With PBE+D3(BJ), we obtain for Cd2Zn2S3Te (space group P3m1) an E$_f$ of -0.62 eV/atom.
Calculations on Ca3CdF8 (space group Pm-3m) with PET-OMat-S (machine-learned potential) yield a mixing energy relative to CaF$_2$ and CdF$_2$ in the Fm$\bar{3}$m structure of -0.343 meV per atom.
Calculations on the (001) surface of Ni (space group Fm-3m) (5.2 Å film) with revPBE yield a mean density of states in a window of roughly ±0.2 eV centred on E$_F$ of 1.611 states/eV per atom, a degree of spin polarisation around E$_F$ of -79.11 % and a maximum site-projected spin moment of 0.782 Bohr magnetons.
With PBE, we obtain for ordered Si$_{1.5}$Ge$_{1.5}$N$_4$ (space group R$\bar{3}$m) a harmonic mean of the directional hole effective masses of 0.834 mₑ and a mixing energy relative to Si$_3$N$_4$ and Ge$_3$N$_4$ in the Fd$\bar{3}$m structure of -22.59 meV per atom.
With PBEsol, we obtain for a (010)-oriented surface of AgAu$_2$ (space group Immm) (slab thickness = 8.2 Å) an E$_{vac}$ − E$_F$ of 4.88 eV.
With PBEsol, we obtain for $\mathrm{C_{N}}$ (site 2 of 3) in In$_3$GaN$_3$As (space group Cm) (+1% biaxial strain in the (11$\bar{2}$0) plane (indexed on the ordered cell), 1 in 12) (remark: doubtful) a ΔE$_{sub}$ of 1.85 eV.
Calculations on a (010)-oriented surface of Nb$_2$S$_5$ (space group Pmmn) (slab thickness = 7.5 Å) with LDA yield an E$_{vac}$ − E$_F$ of 5.68 eV.
With PBE0@PBE, we obtain for a (0001)-oriented surface of alpha-quartz silica (slab thickness = 10.9 Å) a computed bandgap energy of 6.55 eV. Experimentally, bulk SiO2 (quartz, P3121) has a band gap of 9.0 eV (approximate).
Calculations on a (11$\bar{2}$0)-oriented surface of ordered Sn$_{0.5}$Ge$_{0.25}$Si$_{0.25}$ (space group R3m) (H-passivated thin film, t = 6.4 Å) with AM05 yield an electron affinity χ of 3.38 eV.
Calculations on AlPb (space group P4/mmm) with EAM (force field) (remark: doubtful: the cell and its end members may not have kept one structure) yield an enthalpy of mixing ΔH$_{mix}$ with respect to pure Fm$\bar{3}$m lead and Fm$\bar{3}$m aluminum of 234.5 meV per atom.
Calculations on Ga4AlAs5 (space group Cm) with PBE yield an atomic volume of 23.7 Å³ per atom.
With PBEsol, we obtain for fcc silver an atomic volume of 16.6 Å³ per atom. Experimentally, it has a volume of 17.05 Å³/atom (293 K, diffraction).
Calculations on the (110) surface of zinc-blende InP (space group F-43m) (8.4 Å film) with PBE yield a surface energy σ of 0.58 J m⁻². As measured, it has a surface energy of 0.86 J/m² ((110) face, fracture surface energy).
Calculations on a vanadium atom occupying a Nb lattice site in niobium dioxide (space group I4$_1$/a) (on 1 of 8 sublattice sites) with PBE (remark: doubtful: the moment doesn't fit the electron count, so bands are partly filled on this k-mesh) yield a total magnetization of the cell of 3.231 Bohr magnetons and a maximum site-projected spin moment of 2.040 Bohr magnetons.
With AM05, we obtain for a (10$\bar{1}$0)-oriented surface of L11 NiCu (slab thickness = 5.0 Å) a mean density of states in a window of roughly ±0.2 eV centred on E$_F$ of 1.184 states/eV per atom, a degree of spin polarisation around E$_F$ of -57.99 % and a maximum site-projected spin moment of 0.572 Bohr magnetons.
Calculations on a (0001)-oriented surface of α-boron (slab thickness = 12.5 Å) with LDA (remark: doubtful: it includes the strain energy of another functional's geometry) yield a surface energy σ of 4.13 J m⁻².
With PBEsol, we obtain for Ge substituting for In in Ag6InSn (space group P4/mmm) (1 in 4) a ΔE$_{sub}$ of 0.61 eV.
Calculations on neutral $\mathrm{V_{Si}}$ (site 2 of 2) in ordered Sn$_{1.5}$Ge$_{0.5}$SiN$_4$ (space group Pm) (28-atom supercell, elemental reference states) with r²SCAN (remark: doubtful: it includes the strain energy of another functional's geometry) yield an E$_{form}$ of 10.83 eV.
Calculations on a (110)-oriented surface of zinc-blende Sn$_{0.5}$Ge$_{0.5}$ (H-passivated thin film, t = 4.4 Å) with PBE yield an electron affinity χ of 3.53 eV.
Calculations on neutral $\mathrm{V_{Zn}}$ in spinel zinc indate (28-atom supercell) with r²SCAN yield a total magnetization of the cell of 1.988 Bohr magnetons and a maximum site-projected spin moment of 0.430 Bohr magnetons.
With PBEsol, we obtain for Zn$_3$SnTe$_4$ (space group Pm$\bar{3}$m) (remark: doubtful: the cell and its end members may not have kept one structure) a mixing energy relative to SnTe and ZnTe in the Fm$\bar{3}$m structure of 28.81 meV per atom.
Calculations on O substituting for N in BAlN2 (space group P-4m2) (under -1% of biaxial strain in the (001) plane (on the ordered crystal's own axes), 6.25% O) with PBE+D3 yield a total magnetization of the cell of 0.941 Bohr magnetons and a maximum site-projected spin moment of 0.550 Bohr magnetons.
Calculations on a (11$\bar{2}$0)-oriented surface of ordered Ga$_{0.4}$Al$_{0.6}$As$_{0.8}$Sb$_{0.2}$ (space group R3m) (slab thickness = 4.1 Å) with PBEsol yield an ionisation energy of 5.35 eV.
Calculations on K$_4$Mg$_3$NiF$_{12}$ (space group Im$\bar{3}$m) with r2SCAN0 (remark: doubtful: it includes the strain energy of another functional's geometry) yield a mixing energy relative to KNiF$_3$ and KMgF$_3$ in the Pm$\bar{3}$m structure of -1.858 meV per atom.
With PBE, we obtain for tin(IV) pyrophosphate (space group P$\bar{1}$) a cell length a of 5.161 angstrom, a unit cell dimension b of 6.879 angstrom and a lattice parameter c of 8.572 angstrom.
With LDA, we obtain for a (010)-oriented surface of FeCoNi (space group Imm2) (slab thickness = 7.0 Å) a mean density of states in a window of roughly ±0.2 eV centred on E$_F$ of 1.403 states/eV per atom, a degree of spin polarisation around E$_F$ of -43.06 % and a maximum site-projected spin moment of 2.587 Bohr magnetons.
Calculations on $\mathrm{Ge_{Al}}$ in AlBNP (space group P3m1) (on 1 of 9 sublattice sites) with LDA (remark: doubtful: it includes the strain energy of another functional's geometry) yield a ΔE$_{sub}$ of 1.75 eV.
With LDA, we obtain for Re$_2$B (space group I4/mcm) a cell length a of 5.473 angstrom and a lattice parameter c of 4.547 angstrom.
With PBE, we obtain for a (110)-oriented surface of YCu (space group Pm$\bar{3}$m) (slab thickness = 14.8 Å) a computed bandgap energy of 0.00 eV. In the lab, bulk YCu (B2 (CsCl type), Pm-3m) shows a band gap of 0 eV (a metal, no gap).
Calculations on a 2D sheet of bismuth telluride (space group R$\bar{3}$m) (1-layer) with LDA (VWN) yield a computed smallest direct gap of 1.227 eV. Measurements on bulk Bi2Te3 (R-3m) find a smallest direct gap of 0.18 eV.
Calculations on a sheet of BiTeI (space group P3m1) (1 layer) with r2SCAN+SOC yield a harmonic mean of the directional hole effective masses of 0.702 mₑ.
Calculations on $\mathrm{Al_{Si}}$ (next to 3 Ge and 1 Si) in ordered Ge$_{0.4}$Si$_{0.6}$ (space group P$\bar{1}$) (on 1 of 18 sublattice sites) with PET-MAD-S 1.6 (machine-learned potential) yield a ΔE$_{sub}$ of 0.28 eV.